Computed values

orthorhombic Li2O (lithium oxide) (space group Pnma, orthorhombic) (uniaxial [001] strain of +0.75%) was studied in r2SCAN-L, where its calculated band-gap energy equals 6.2 eV. As measured, unstrained Li2O (Fm-3m) has an optical gap of 6.6 eV (optical absorption).
orthorhombic InAl2PtSr3Ge2 (space group Amm2, orthorhombic) (with the lattice vectors of Sr3PtAl2InSn2) was studied in DFT-r2SCAN, where its calculated band-gap energy equals 0.0 eV.
Within HISS, tetragonal Y5NiSe4 (yttrium nickel selenide) (space group I4/m, tetragonal) is found to have a calculated band-gap energy of 0.0 eV.
tetragonal intermetallic Ti4AuAl3 (space group P4/mmm, tetragonal) was studied in SCAN+rVV10, where its calculated band-gap energy equals 0.0 eV.
triclinic NiGeO2 (space group P1, triclinic) (at p = 2 GPa) was studied in AM05, where its calculated band-gap energy equals 0.0 eV.
tetragonal intermetallic SrCa4Ag5 (space group P4/mmm, tetragonal) ((001)-plane biaxial strain: +0.5%) was studied in r2SCAN+SOC, where its calculated band-gap energy equals 0.0 eV.
tetragonal Ba2Al2O5 (barium aluminum oxide) (space group P4/mmm, tetragonal) (at p = 20 GPa) was studied in DFT-HSE06, where its calculated band-gap energy equals 2.6 eV.
Ca2Ga2O5 (space group Ima2) (-1.2% uniaxial strain along [010]) was studied in HSEsol, where its calculated band-gap energy equals 3.9 eV.
Within r2SCAN+rVV10, rhombohedral P4Se3 (space group R-3m, rhombohedral) is found to have a calculated band-gap energy of 0.0 eV.
Within DFT-PBEsol, trigonal Cd3SnSTe3 (space group P3m1, trigonal) ((11-20)-plane biaxial strain: -1.6%) is found to have a calculated band-gap energy of 0.0 eV.
Within r2SCAN+D3(BJ), ZrSe3 (space group Cmcm) (at 2 GPa) is found to have a calculated band-gap energy of 0.3 eV. As measured, ZrSe3 (ZrSe3 type, P21/m) at ambient pressure has an optical gap of 1.25 eV.
Within ωB97X, tetragonal Ba4PBiS (space group I4mm, tetragonal) is found to have a calculated band-gap energy of 4.8 eV.